First-principles data

1. Hf1 O8 Ru1 W2 (space group Cmm2), point defect Cl_{O} (site 1 of 4), 1 of 16 replaced: r²SCAN substitutional energy 3.04 eV
2. C1 Ge3 Si2 Sn2 (space group Cmm2), point defect P_{C} (next to 4 Sn), P doping level: 25%: HSE DOS within ~0.4 eV of EF 0.089 states/eV per atom
3. Ba1 O4 Sc2 (space group I41/amd), point defect Pb_{Sc}, 1 of 8 replaced: r²SCAN substitutional energy 7.19 eV
4. Ir7 Rh3 (space group C2/m), (010) surface plane, thickness t = 7.6 Å: r2SCAN+SOC electron work function 5.45 eV
5. C5 Nb2 Ti3 (space group R-3m), point defect Va_{C}× (site 1 of 3), cell size N_atoms = 40: GGA-PBEsol DOS within ~0.4 eV of EF 0.301 states/eV per atom
6. U3Fe2Si7 (space group P2/m), La substituting for U (next to 2 Fe and 12 Si), 1 in 6: PBEsol+SOC DOS within ~0.4 eV of EF 1.269 states/eV per atom, cell spin magnetic moment 4.417 μ_B, maximum spin magnetic moment on a single atom 1.167 μ_B, maximum absolute m_orb over all atomic sites 1.722 μ_B
7. Mn1 V4 W3 (space group P4/mmm), neutral vanadium on the Mn site, 32-atom simulation cell, with respect to the elemental phases: HSE (remark: doubtful: it includes the strain energy of another functional's geometry) formation enthalpy -1.19 eV
8. MgHgGePbP4 (space group I-4): rSCAN formation energy per atom -0.10 eV per atom
9. Cu2 La3 Ni7 (space group C2/m), (100) surface plane, thickness t = 4.1 Å: HSE (remark: doubtful: it includes the strain energy of another functional's geometry) E_surf 1.21 J/m²
10. Ba2 Se3 Sr2 Te1 (space group I4/mmm): r²SCAN K0 38 GPa
11. Mo4 Nb4 W3, (110)-oriented film, approximately 9 Å thick, indexed in the ordered unit cell, with Cr on the outermost W sites: HSE DOS within ~0.2 eV of EF 0.587 states/eV per atom
12. KBiO3 (space group Pn-3), neutral O vacancy (2-fold site), 60-atom cell, from the pure elements: HSE (remark: doubtful: it includes the strain energy of another functional's geometry) formation enthalpy 1.75 eV
13. Ga1 O2 Pd1 (space group R-3m), (11-20) surface plane, thickness t = 4.4 Å: PBEsol+DMFT largest long-lived d-shell local moment in the paramagnetic state 0.339 μ_B, largest instantaneous d-shell magnetic moment 0.914 μ_B, quasiparticle mass enhancement 1.907
14. Hf6RuIn2 (space group P-62m), Zn substituting for In, 1 in 6: r²SCAN DOS within ~0.4 eV of EF 0.978 states/eV per atom
15. Ag1 Hf1 Zr1 (space group P4/nmm), (100) surface plane, thickness t = 6.2 Å: r²SCAN theoretical E_gap 0.00 eV
16. Ge1 S1 (space group P63mc), two-dimensional (2D) nanosheet, 3-layer-thick film: HSE theoretical E_gap 0.58 eV; vs lab value: Ge1 S1 (Pnma): band gap 1.6 eV (nanostructure, 60 layers, absorption edge)
17. half-Heusler VRuSb (space group F-43m): GGA-PBEsol formation energy per atom -0.20 eV per atom
18. Ni1 S3 Sn1 Ti1 (space group P21/m): rVV10 formation energy per atom -0.90 eV per atom
19. Ir1 N2 Sr2 (space group I4/mmm): GGA-PBEsol DOS within ~0.4 eV of EF 0.560 states/eV per atom
20. Se1 Sr3 Te2 (space group Immm), (100) surface plane, thickness t = 9.1 Å: HSEsol theoretical E_gap 2.57 eV
21. As2 Ga6 P3 Sb1 (space group Pm), point defect Va_{Ga}× (site 3 of 6), cell size N_atoms = 24: r²SCAN average displacement of first-nearest-neighbor atoms away from the defect site -0.353 angstrom, maximum host-atom displacement 0.863 angstrom
22. Ir1 O4 Rb4 (space group I4/m): GGA-PBEsol (remark: not the ground state) Voigt–Reuss–Hill shear modulus 10.24 GPa, polycrystalline Young's modulus (Hill) 27.09 GPa, second-order elastic constant C11 38.50 GPa, second-order elastic constant C12 11.45 GPa, second-order elastic constant C13 18.96 GPa, second-order elastic constant C33 64.50 GPa
23. Ru1 Zn1 Zr2 (space group P4/mmm): r²SCAN unit-cell parameter a 3.273 angstrom, length of lattice vector c 6.672 angstrom
24. Ca2 Fe2 Ge2 N1 (space group C2/m), point defect C_{N}, 1 of 4 replaced: r²SCAN substitutional energy 1.22 eV
25. Cl3 K2 Rb1 (space group Immm), (010) surface plane, thickness t = 6.4 Å: r²SCAN CBM depth below vacuum 0.78 eV
26. Be1 I3 Rb1 (space group C2/m), point defect Va_{I}× (3-fold site), 30-atom simulation cell, with respect to the elemental phases: HSE (remark: doubtful: it includes the strain energy of another functional's geometry) formation enthalpy 2.92 eV
27. LaCrO4 (space group P21/c), Cl substituting for O (site 1 of 4), 1 in 16: r2SCAN+rVV10 cell spin magnetic moment 5 μ_B, maximum spin magnetic moment on a single atom 1.549 μ_B
28. Mg1 O8 Ta2 Ti1 (space group C2), point defect Va_{O}× (next to 2 Ta and 1 Ti), 48-atom simulation cell, with respect to the elemental phases: r²SCAN formation enthalpy 5.63 eV
29. WPt2Cu (space group P4/mmm): r²SCAN DOS within ~0.2 eV of EF 0.426 states/eV per atom, average electron speed at the Fermi level 6.134 10⁵ m/s
30. K2 Te3 (space group Pnma), point defect Ba_{K}, 1 of 16 replaced: r²SCAN substitutional energy -1.46 eV
31. Cd1 Mg1 Se1 Te1 (space group R3m), (11-20) surface plane, thickness t = 4.4 Å: GGA-PBEsol E_surf 0.30 J/m²
32. Mo1 Ta2 Ti6 (space group P-3), point defect Ti_{Ta}×, cell size N_atoms = 27: HSE DOS within ~0.4 eV of EF 0.627 states/eV per atom